Simulation summary

## CdHg5Zn2S4Se4 (Amm2)
DFT-r2SCAN results
volume: 25.9 Å³/atom

## LiCa4B3N6 (Im-3m)
DFT-r2SCAN results
volume: 12.7 Å³/atom
expt.: volume 12.86 Å³/atom (diffraction)

## LaLuTaAsO₈ (Cm, #8)
revPBE results
volume: 13.1 Å³/atom

## GdN (Fm-3m)
DFT-PBEsol results
volume: 14.9 Å³/atom
expt.: volume 15.62 Å³/atom (diffraction)

## KAgIn₂Se₄ (I-4, #82)
PW91 results
volume: 32.1 Å³/atom

## tetragonal BiOI (P4/nmm, #129)
PBE+D3(BJ) results
volume: 24.3 Å³/atom
expt.: volume 24.34 Å³/atom (295 K, diffraction)

## KAlF4 (P4/mbm)
DFT-PBEsol results
volume: 13.2 Å³/atom
expt.: volume 13.05 Å³/atom (diffraction)

## AlIn3P4 (P-43m)
PET-OMat-S (machine-learned potential) results
volume: 24.9 Å³/atom

## GeSiO4 (P21)
DFT-PBE results
volume: 15.5 Å³/atom

## Sc₅AlN₆ (P2/m, #10)
PET-OMat-S+D3(BJ) (machine-learned potential) results
volume: 10.8 Å³/atom

## Cu₂NiO₄ (Imma, #74)
DFT-PBEsol results
volume: 9.7 Å³/atom

## Y₂O₃ (Pbcn, #60)
DFT-PBE results
volume: 14.3 Å³/atom
expt.: Y2O3 (Ia-3): volume 14.87 Å³/atom (diffraction)

## alpha-quartz GeO₂
rigid-ion Morse (force field) results
volume: 16.6 Å³/atom
expt.: volume 13.53 Å³/atom (diffraction)

## MoSeTe (R3m, #160)
PBE+D3(BJ) results
volume: 21.9 Å³/atom

## ordered Ga₀.₂Al₀.₈P (Imm2, #44)
DFT-r2SCAN results
volume: 20.5 Å³/atom

## face-centered cubic Au
DFT-PBEsol results
volume: 17.3 Å³/atom
expt.: volume 16.88 Å³/atom (293 K, diffraction)

## ZrBr₂Cl₂ (P2, #3)
MACE-MPA-0+D3(BJ) (machine-learned potential) results
volume: 30.4 Å³/atom

## Ga₂NP (P3m1, #156)
DFT-PBEsol results
volume: 15.5 Å³/atom

## Cd₂ZnS₂Se (P3m1, #156)
Stillinger-Weber (force field) results
volume: 24.2 Å³/atom

## Ba₂ZnPBi (Ima2, #46)
DFT-PBE results
volume: 33.7 Å³/atom

## ordered Na₀.₅Li₀.₅Cl (P4/mmm, #123)
DFT-PBEsol results
volume: 19.3 Å³/atom

## Ni2GeSi (P21)
PET-OMat-S (machine-learned potential) results
volume: 12.3 Å³/atom

## anatase-type ZrO₂
DFT-PBE results
volume: 14.6 Å³/atom
expt.: ZrO2 (P21/c): volume 11.74 Å³/atom (diffraction)

## CuZnS₂ (Pmc2₁, #26)
DFT-PBE results
volume: 19.0 Å³/atom

## rock-salt NaCl (Fm-3m)
optB88-vdW results
volume: 22.2 Å³/atom
expt.: volume 22.43 Å³/atom (298 K, diffraction)

## vacancy-ordered double perovskite Cs₂TiCl₆
DFT-PBEsol results
volume: 29.1 Å³/atom
expt.: volume 29.64 Å³/atom (diffraction)

## HfWO₄ (Pc, #7)
SevenNet-0 (machine-learned potential) results
volume: 11.8 Å³/atom

## ordered In₀.₅Ga₀.₂₅Al₀.₂₅N (Pm, #6)
DFT-PBE results
volume: 13.6 Å³/atom

## CaMg₃F₈ (Pm-3m, #221)
revPBE results
volume: 11.9 Å³/atom

## Sc4In2YGaN8 (Immm)
PET-OMAD-S+D3(BJ) (machine-learned potential) results
volume: 11.5 Å³/atom

## ordered Mg₀.₂₅Zn₀.₇₅Se (P-43m, #215)
WC results
volume: 23.3 Å³/atom

## TaWC₂ (C2/m, #12)
DFT-PBEsol results
volume: 10.6 Å³/atom